DFT results

With HSE03, we obtain for MoNiAl2 in Fm-3m, no. 225 (+3% biaxial strain in the (001) plane) a volume of 13.9 Å^3/atom.
With optB86b-vdW, we obtain for Au3In2Sn in R32, no. 155 a volume of 22.6 Å^3/atom.
With MACE-MPA-0 (machine-learned potential), we obtain for InSiP in R3m a volume of 24.7 Å^3/atom.
Calculations on LuHBr2 in P6_3/mmc, no. 194 with PET-OMAD-S+D3(BJ) (machine-learned potential) yield a volume of 19.3 Å^3/atom.
Calculations on MgHg4S4Se in R3m, no. 160 (+0.8% biaxial strain in the (0001) plane) with CHGNet 0.3.0 (machine-learned potential) yield a volume of 27.2 Å^3/atom.
With PBEsol, we obtain for ordered Ga0.8Al0.2As in Imm2, no. 44 a volume of 22.7 Å^3/atom.
Calculations on BiP3S2Te4 in R3m, no. 160 with r²SCAN+D3(BJ) yield a volume of 24.7 Å^3/atom.
Calculations on VPt5 in P4/mmm, no. 123 with HSE06 yield a volume of 14.7 Å^3/atom.
With r2SCAN, we obtain for Y2In2AlN5 in R-3m, no. 166 a volume of 12.5 Å^3/atom.
With HSE06, we obtain for Ta8Cu in I4/mmm, no. 139 a volume of 17.5 Å^3/atom.
Calculations on MgZn5Te6 in P3m1, no. 156 (+1.6% biaxial strain in the (10-10) plane) with PET-OMat-S (machine-learned potential) yield a volume of 31.0 Å^3/atom.
Calculations on CaLaZn in I4mm, no. 107 with rMS-RPBEl yield a volume of 31.4 Å^3/atom.
Calculations on Ga3AlNP3 in Pmm2, no. 25 with PBEsol0 yield a volume of 17.4 Å^3/atom.
Calculations on Ca2LaTaO6 in R-3, no. 148 (+1.6% biaxial strain in the (0001) plane) with PBEsol yield a volume of 14.5 Å^3/atom.
Calculations on YHfInAl in P4mm with MS-B86bl yield a volume of 22.1 Å^3/atom.
With PBEsol, we obtain for Li4AgCl5 in R3m, no. 160 (+1% uniaxial strain along [1-100]) a volume of 21.2 Å^3/atom.
Calculations on TiO2 in C2/m, no. 12 with HSE06 yield a volume of 11.6 Å^3/atom. Measurements on TiO2 (P42/mnm) find a volume of 10.40 Å³/atom (diffraction).
Calculations on tetragonal GeO2 with r2SCAN yield a volume of 9.3 Å^3/atom. Measurements on it find a volume of 9.26 Å³/atom (diffraction).
Calculations on CaLaAuCu in P3m1, no. 156 with HSE06 yield a volume of 27.4 Å^3/atom.
With MACE-MPA-0 (machine-learned potential), we obtain for Ti2TaAl in Fm-3m, no. 225 a volume of 16.1 Å^3/atom.
Calculations on ordered Ta0.5Nb0.5Ga in Pm, no. 6 with rMS-RPBEl yield a volume of 16.3 Å^3/atom.
Calculations on KSrHgBi in F-43m, no. 216 with WC yield a volume of 33.0 Å^3/atom.
Calculations on Al4N3As in Pmm2 with PET-MAD-S 1.6 (machine-learned potential) yield a volume of 12.7 Å^3/atom.
Calculations on La2YF3At6 in Cm, no. 8 with r²SCAN+rVV10 yield a volume of 31.7 Å^3/atom.